Simulation summary

- shandite-type Sn$_2$Co$_3$S$_2$, under biaxial strain of +1% in the (0001) plane: DFT-PBE theoretical electronic band gap 0.00 eV [expt.: unstrained Sn2Co3S2 (R-3m): band gap 0 eV (a metal, no gap)]
- monoclinic NiTa$_3$Si$_4$ (Pm): DFT-PBEsol mean distance d$_{avg}$ of the 3 nearest atoms from the Ni site 2.246 angstrom
- tetragonal TiSnBa$_2$O$_6$ (P4/mmm), external pressure of 8 GPa: DFT-PBE (remark: doubtful) hole effective mass (harmonic mean over directions) 1.075 m_e
- hcp Sc, under biaxial strain of +0.75% in the (10$\bar{1}$0) plane: TPSS density of states within about 0.2 eV of the Fermi energy 2.047 states/eV per atom, ⟨v$_F$⟩ 2.242 10⁵ m/s
- rhombohedral Sn$_3$Ge$_2$C$_9$ (R3m): DFT-PBE density of states within about 0.4 eV of the Fermi energy 0.118 states/eV per atom
- orthorhombic SiGe (Ama2), uniaxial strain ∥ [100]: +1.6%: DFT-PBEsol V/N 21.6 A^3/atom
- rhombohedral Ru$_3$Cu (R$\bar{3}$m): SevenNet-l3i5 (machine-learned potential) second-order elastic constant C$_{44}$ 76.60 GPa, Poisson's ratio (Voigt–Reuss–Hill average) 0.378, longitudinal sound velocity v$_l$ (polycrystalline) 6.051 km s⁻¹, speed of sound (shear waves, polycrystal) 2.680 km s⁻¹, Debye characteristic temperature from elastic data 375.2 K
- sillimanite (Al$_2$SiO$_5$): HSE06@PBE theoretical minimum direct band gap 6.942 eV [expt.: band gap 9.1 eV (single crystal, XPS valence edge plus core-level electron energy loss onset)]
- trigonal AlGa$_3$As$_4$ (P3m1): DFT-PBEsol V/N 22.8 A^3/atom
- fluorite-type CoSi$_2$ (Fm$\bar{3}$m), under biaxial strain of -3% in the (001) plane: DFT-PBEsol lowest q = 0 optical phonon frequency ν$_{opt}$ (minus sign if imaginary) 315.9 cm^-1
- monoclinic NiPdGeSi (Pm), external pressure of 9 GPa: DFT-r2SCAN lattice parameter a 5.394 angstrom, lattice parameter b 3.372 angstrom, lattice parameter c 11.75 angstrom, density ρ 8.265 g cm⁻³, mean nearest-neighbor separation 2.334 angstrom, minimum distance from Ge to its nearest neighbors 2.328 angstrom
- monoclinic ZrGeO$_4$ (P2/c): rigid-ion Morse (force field) (remark: without LO-TO splitting) highest phonon wavenumber at q = 0 (without LO–TO splitting) 976 cm^-1 [expt.: ZrGeO4 (I41/a): highest zone-centre phonon 802 cm⁻¹ (powder, Raman spectroscopy)]
- trigonal WCrTiN$_3$ (P3m1), external pressure of 6 GPa: LAK magnetization M 0.35 μB/atom
- Cd2SnSiN4 (Pc), +1.5% shear strain between [010] and [001]: DFT-PBE CBM effective mass 0.13 m_e
- tetragonal CdSnO$_2$ (P4/nmm): PBE+D3 V/N 16.9 A^3/atom
- Mg2Ag3In3 (P-6m2), -2.4% biaxial strain in the (0001) plane: DFT-PBE lattice parameter a 6.202 angstrom, lattice parameter c 4.901 angstrom, density ρ 7.290 g cm⁻³, mean nearest-neighbor separation 3.024 angstrom, minimum distance from Mg to its nearest neighbors 3.001 angstrom, longest center-to-vertex distance in the Mg coordination polyhedron 3.101 angstrom